Simulation summary

* GaAuSTe (No. 160), at a pressure of 0.5 GPa: PBE+D3(BJ) density of states N(E) averaged over approximately EF ± 0.2 eV 0.117 states/eV per atom
* Cu₂Pt (No. 164): GGA-PBEsol density of states N(E) averaged over approximately EF ± 0.2 eV 0.375 states/eV per atom, average Fermi velocity 7.985 10⁵ m/s
* MoPt2-type Ni₂V, biaxially strained by +1.5% in the (010) plane: GGA-PBE density of states N(E) averaged over approximately EF ± 0.2 eV 0.867 states/eV per atom, average Fermi velocity 3.336 10⁵ m/s
* CoAgSn2 (Pmn21), on the lattice of CoAgGe2: r²SCAN density of states N(E) averaged over approximately EF ± 0.2 eV 0.308 states/eV per atom
* TiS₂ (No. 164), biaxially strained by -1.2% in the (0001) plane: LDA (VWN) density of states N(E) averaged over approximately EF ± 0.2 eV 0.226 states/eV per atom, average Fermi velocity 3.879 10⁵ m/s
* Mn₂LiAgO₄ (No. 25): GGA-PBE density of states N(E) averaged over approximately EF ± 0.2 eV 0.347 states/eV per atom, spin polarization near the Fermi level 73.39 %, maximum site-projected spin moment 3.808 μB
* MoWN2 (P-6m2), +2% biaxial strain in the (0001) plane: GGA-PBEsol density of states N(E) averaged over approximately EF ± 0.2 eV 0.537 states/eV per atom, E_strained − E_unstrained 16.48 meV per atom, average in-plane normal stress (+ tensile, − compressive) 12.75 GPa
* MnP-type CrP, biaxially strained by +1.5% in the (001) plane: GGA-PBEsol density of states N(E) averaged over approximately EF ± 0.2 eV 0.821 states/eV per atom, E_strained − E_unstrained 6.255 meV per atom, average in-plane normal stress (+ tensile, − compressive) 5.740 GPa
* SnNiAg₂ (No. 216), under uniaxial strain of -1.5% in the [001] direction: LAK density of states N(E) averaged over approximately EF ± 0.2 eV 0.378 states/eV per atom, average Fermi velocity 8.931 10⁵ m/s
* VTi₄CN₄ (No. 160): GGA-PBE density of states N(E) averaged over approximately EF ± 0.2 eV 0.477 states/eV per atom
* NiPtFe₂ (No. 123): DFT-LDA density of states N(E) averaged over approximately EF ± 0.2 eV 0.709 states/eV per atom, average Fermi velocity 3.962 10⁵ m/s, spin polarization near the Fermi level -24.11 %, maximum site-projected spin moment 2.676 μB
* ordered Hf₀.₂₅Zr₀.₇₅C (No. 12): SCAN density of states N(E) averaged over approximately EF ± 0.2 eV 0.130 states/eV per atom
* Sb₂CoNiO₆ (No. 99): GGA-PBEsol density of states N(E) averaged over approximately EF ± 0.2 eV 0.491 states/eV per atom, spin polarization near the Fermi level -14.34 %, maximum site-projected spin moment 0.666 μB
* MoZrN₂ (No. 164), at a pressure of 2.5 GPa: PBE+SOC (remark: doubtful) density of states N(E) averaged over approximately EF ± 0.2 eV 0.312 states/eV per atom
* Ta₂CN (No. 156), biaxially strained by -2% in the (0001) plane: optB86b-vdW density of states N(E) averaged over approximately EF ± 0.2 eV 0.554 states/eV per atom, average Fermi velocity 3.671 10⁵ m/s
* NiFeRu₂ (No. 12), biaxially strained by -1.2% in the (001) plane: GGA-PBEsol density of states N(E) averaged over approximately EF ± 0.2 eV 1.149 states/eV per atom, average Fermi velocity 3.498 10⁵ m/s, spin polarization near the Fermi level -1.37 %, maximum site-projected spin moment 1.968 μB, E_strained − E_unstrained 5.069 meV per atom, average in-plane normal stress (+ tensile, − compressive) -5.598 GPa
* LaGa2 (P6/mmm), +1.5% biaxial strain in the (0001) plane: AM05 density of states N(E) averaged over approximately EF ± 0.2 eV 0.559 states/eV per atom, average Fermi velocity 4.555 10⁵ m/s, E_strained − E_unstrained 5.319 meV per atom, average in-plane normal stress (+ tensile, − compressive) 2.543 GPa
* NiPdGe (No. 129), +3% (001) biaxial strain, out-of-plane dimension fixed: GGA-PBEsol density of states N(E) averaged over approximately EF ± 0.2 eV 0.184 states/eV per atom, E_strained − E_unstrained 26.45 meV per atom, average in-plane normal stress (+ tensile, − compressive) 10.00 GPa
* NiCoFeMn (No. 47), lattice fixed to that of MnFePtNi: GGA-PBE density of states N(E) averaged over approximately EF ± 0.2 eV 1.207 states/eV per atom, spin polarization near the Fermi level -55.72 %, maximum site-projected spin moment 3.290 μB
* NbFePb₂O₆ (No. 123), biaxially strained by -2.4% in the (001) plane: GGA-PBE (remark: not the ground state) density of states N(E) averaged over approximately EF ± 0.2 eV 0.251 states/eV per atom, spin polarization near the Fermi level -55.61 %, maximum site-projected spin moment 3.225 μB, average in-plane normal stress (+ tensile, − compressive) -6.622 GPa [lab value: unstrained PbFe0.5Nb0.5O3 (alloy, rhombohedral perovskite, R3): ordered moment = 0.8 μB (polycrystal, for Fe, 77 K, neutron diffraction)]
* Ga₂Zn₂Sr (No. 129): rSCAN density of states N(E) averaged over approximately EF ± 0.2 eV 0.331 states/eV per atom
* Mn3Ni3BiP2 (P-6): GGA-PBEsol density of states N(E) averaged over approximately EF ± 0.2 eV 0.746 states/eV per atom, spin polarization near the Fermi level -12.99 %, maximum site-projected spin moment 2.830 μB
* MoVTaSi₆ (No. 3), biaxially strained by +1.2% in the (001) plane: GGA-PBE density of states N(E) averaged over approximately EF ± 0.2 eV 0.430 states/eV per atom, E_strained − E_unstrained 5.336 meV per atom, average in-plane normal stress (+ tensile, − compressive) 5.109 GPa
* AlB₃N₂As₂ (No. 156): MS2 density of states N(E) averaged over approximately EF ± 0.2 eV 0.206 states/eV per atom
* IrCoAl2 (P4/mmm), -2% uniaxial strain along [110]: rSCAN density of states N(E) averaged over approximately EF ± 0.2 eV 0.227 states/eV per atom, average Fermi velocity 6.092 10⁵ m/s, spin polarization near the Fermi level 45.56 %, maximum site-projected spin moment 0.555 μB
* HfTe₂ (No. 164): DFT-LDA density of states N(E) averaged over approximately EF ± 0.2 eV 0.310 states/eV per atom, average Fermi velocity 5.615 10⁵ m/s
* ordered CrSe₀.₅Te₀.₅ (No. 31), under uniaxial strain of +1.6% in the [100] direction: DFT-LDA density of states N(E) averaged over approximately EF ± 0.2 eV 0.694 states/eV per atom, maximum site-projected spin moment 3.668 μB
* Ni₃Co₃FeMn (No. 99): WC density of states N(E) averaged over approximately EF ± 0.2 eV 1.006 states/eV per atom, spin polarization near the Fermi level -40.21 %, maximum site-projected spin moment 3.035 μB
* Co (No. 229): DFT-LDA density of states N(E) averaged over approximately EF ± 0.2 eV 1.566 states/eV per atom, average Fermi velocity 2.952 10⁵ m/s, spin polarization near the Fermi level -81.16 %, maximum site-projected spin moment 1.707 μB [lab value: Co (Im-3m): ordered moment = 1.7 μB (film, for Co)]
* MoAs₂ (No. 12): GGA-PBE density of states N(E) averaged over approximately EF ± 0.2 eV 0.376 states/eV per atom
* Li2CdPb (P-6m2): r²SCAN density of states N(E) averaged over approximately EF ± 0.2 eV 0.434 states/eV per atom, average Fermi velocity 9.211 10⁵ m/s
* hexagonal WN (No. 187), ε = +3.6% along [11̄00], all other strain components zero: GGA-PBE density of states N(E) averaged over approximately EF ± 0.2 eV 0.557 states/eV per atom, average Fermi velocity 6.557 10⁵ m/s, longitudinal stress in uniaxial tension (+) or compression (−) 20.17 GPa